PBE+D3(BJ) gives the (001) surface of SnGe3 (C2/m) (21.5 Å film, hydrogen-capped) (remark: doubtful: it includes the strain energy of another functional's geometry) a γ (relative to bulk and molecular H$_{2}$) of 0.770 J/m2.
PBE predicts that W replacing Ti in ZnTiIr$_{2}$ (No. 225) (12.5% W substitution) has a unit-cell parameter a of 6.140 Å, an average nearest-neighbor distance at the 8-coordinate dopant site of 2.648 Å and a volume change per atom of 0.674 %.
PBE predicts that a neutral Hf interstitial in Hf3ZrO8 (Amm2) (24-atom cell, from the pure elements) (remark: doubtful) has a formation energy of 4.9 eV.
PBE+D2 predicts that a sheet of 3R-MoS2 (R3m) (2 layers) has a hole effective mass m$_{h}$* harmonically averaged over directions of 0.968 m_e.
PET-OMat-S (machine-learned potential) predicts that CdZnSeTe (R3m) has a V/N of 30 Å³ per atom.
revPBE gives Al3GaSb3As (R3m) a V/N of 29 Å³ per atom.
r2SCAN gives As replacing S in KYS$_{2}$ (No. 166) (25% As substitution) a unit-cell parameter a of 4.012 Å, a length of lattice vector c of 22.96 Å, an average nearest-neighbor distance at the 3-coordinate dopant site of 2.978 Å and a volume change per atom of 3.078 %.
r2SCAN predicts that Hg replacing In (site 1 of 4) in In$_{4}$AlAsSb$_{4}$ (No. 8) (1 of 12 replaced) has a ΔE$_{sub}$ of 1.0 eV.
PBEsol predicts that a 2D sheet of HfSSe has a calculated max. energy gap near E$_{F}$ of 0.578 eV and a calculated HOMO-LUMO gap of 0.578 eV.
PET-OMat-S (machine-learned potential) gives Ti$_{2}$Ga (No. 194) a V/N of 16 Å³ per atom. When it is measured, the volume is 16.15 Å³/atom (diffraction).
RPBE predicts that Li$_{3}$Bi (No. 194) has a calculated VBM–CBM gap of 0.4 eV. When Li3Bi (Fm-3m) is measured, the band gap is 0.7 eV (thermal gap).
PBEsol predicts that Si replacing Ga in CsCl-type IrGa (No. 221) (1 of 16 replaced) has a ΔE$_{sub}$ of 0.1 eV.
PBE gives TaCu (11-20) (No. 166) (film 5.6 angstroms in thickness) a mean NN distance of 2.592 Å, a slab thickness between the outermost nuclei of 3.900 Å and a smallest interatomic separation of 2.540 Å.
HSE06@PBE predicts that the (001) surface of wulfenite (PbMoO4) (I41/a) (6.2 Å film) has an ionization potential (IP) of 8.1 eV.
PBEsol gives Mg$_{2}$SnSiN$_{4}$ (100) (No. 82) (film 11.8 angstroms in thickness) a surface formation energy of 2.9 J/m2.
PBEsol gives CaMgS$_{2}$ (11-20) (No. 166) (film 3.8 angstroms in thickness) a mean NN distance of 2.459 Å, a slab thickness between the outermost nuclei of 2.062 Å and a smallest interatomic separation of 2.397 Å.